| formula | space group | system | functional | remark | result | expt. |
|---|---|---|---|---|---|---|
| orthorhombic SrSnZnSb₂ | Cmc2₁, #36 | - | HSE06 | - | DOS within ~0.2 eV of E_F 0.090 states/eV per atom | - |
| Li3As | Fm-3m | - | AM05 | without LO-TO splitting | maximum zone-center phonon frequency (no LO-TO splitting) 416 cm^-1 | - |
| tetragonal Ba₃Lu₂S₆ | I4/mmm, #139 | - | PBEsol | - | computed lowest direct bandgap 1.441 eV | - |
| tetragonal Mg₂ScSn | P4/mmm, #123 | - | rVV10 | - | formation energy per atom -0.34 eV per atom | - |
| stannite Cu₂CdSnTe₄ | - | uniaxially strained by +2.25% along [100] | r2SCAN | - | minimum optical phonon frequency ω_min at the Γ point (imaginary modes negative) 43.78 cm^-1 | - |
| CaCuSb | P63/mmc | - | PBEsol+D3 | - | formation energy per atom -0.69 eV per atom | - |
| CdSn4Te5 | I4/mmm | - | PET-OMat-S (machine-learned potential) | - | Voigt–Reuss–Hill shear modulus 20.43 GPa; E_VRH 52.41 GPa; elastic stiffness c11 64.13 GPa; elastic stiffness c12 39.43 GPa; elastic stiffness c13 15.13 GPa; elastic stiffness c33 93.89 GPa | - |
| trigonal Ta₂WSiC₄ | P3m1, #156 | under biaxial strain of +1.6% in the (0001) plane | r2SCAN | - | DOS within ~0.2 eV of E_F 0.491 states/eV per atom; total energy per atom referenced to zero strain 6.842 meV atom⁻¹; ⟨σ_∥⟩ (tension positive) 4.942 GPa | - |
| orthorhombic ScAu₄In | Cmmm, #65 | - | PBEsol | - | DOS within ~0.2 eV of E_F 0.339 states/eV per atom; Voigt–Reuss–Hill shear modulus 39.27 GPa; E_VRH 107.5 GPa; direction-averaged Drude plasma frequency 4.906 eV; directionally averaged resistivity–mean free path product 14.68 10⁻¹⁶ Ω m²; isotropic Poisson ratio (VRH) 0.369 | - |
| V3Te2 | I4/mmm | - | rVV10 | - | formation energy per atom -0.13 eV per atom | - |
| tetragonal AgScGeO₄ | I4̄, #82 | at the lattice parameters of AgAlGeO₄ | r2SCAN | - | low-frequency dielectric constant 7.6 | - |
| tetragonal Hf₂Ge | I4/mcm, #140 | under biaxial strain of -1% in the (001) plane | r2SCAN | - | computed energy gap 0.00 eV | unstrained Hf2Ge (I4/mcm): band gap 0 eV (metallic, no gap) |
| K2LiI2Br | Immm | - | MS2 | - | computed energy gap 4.65 eV | - |
| tetragonal W₃V | P4/mmm, #123 | - | PET-OMAD-S (machine-learned potential) | without LO-TO splitting | maximum zone-center phonon frequency (no LO-TO splitting) 279 cm^-1 | - |
| CuSn4 | Ccce | -1% uniaxial strain along [010] | PBEsol | without LO-TO splitting | maximum zone-center phonon frequency (no LO-TO splitting) 161 cm^-1 | - |
| tetragonal FrScO₂ | I4̄2d, #122 | - | r2SCAN | - | low-frequency dielectric constant 14.0 | - |
| trigonal Co₃Ag₂Cu₃ | P3m1, #156 | - | PBEsol | - | DOS within ~0.2 eV of E_F 0.624 states/eV per atom; spin polarization around the Fermi energy -48.41 %; Voigt–Reuss–Hill shear modulus 58.87 GPa; E_VRH 158.0 GPa; elastic stiffness c11 276.9 GPa; elastic stiffness c12 144.5 GPa | - |
| orthorhombic CuSi | Immm, #71 | pressurized to 2.5 GPa | HSE06 | - | V/N 13.8 Å^3/atom | - |
| monoclinic RbAgSeTe₂ | C2/c, #15 | - | PBEsol | - | minimum optical phonon frequency ω_min at the Γ point (imaginary modes negative) 21.80 cm^-1 | - |
| rhombohedral Sb₄GaPAs₄ | R3m, #160 | at the lattice parameters of In₄GaPAs₄ | PBEsol | - | mean NN distance 2.722 Å; mean bond length between the Sb site and its 4 nearest neighbours 2.787 Å | - |
| Ba3InO4F | I4/mcm | - | PBEsol | - | minimum optical phonon frequency ω_min at the Γ point (imaginary modes negative) -48.13 cm^-1; ⟨ε_∞⟩ 4.145; directionally averaged long-wavelength refractive index 2.036; birefringence Δn (n_e − n_o) 0.036 | - |
| NbNi3 | Pmmn | -0.8% biaxial strain in the (010) plane | PBEsol | without LO-TO splitting | maximum zone-center phonon frequency (no LO-TO splitting) 279 cm^-1 | - |
| MnIr2 | Cmmm | +3.6% uniaxial strain along [010], other dimensions held | r2SCAN | doubtful: two programs disagree under PBEsol | shortest Ir–X distance (X in the first shell) 2.680 Å | - |
| tetragonal Sc₂RhNi | P4/mmm, #123 | - | r2SCAN | - | DOS within ~0.2 eV of E_F 0.487 states/eV per atom; average Fermi velocity 5.149 10⁵ m/s | - |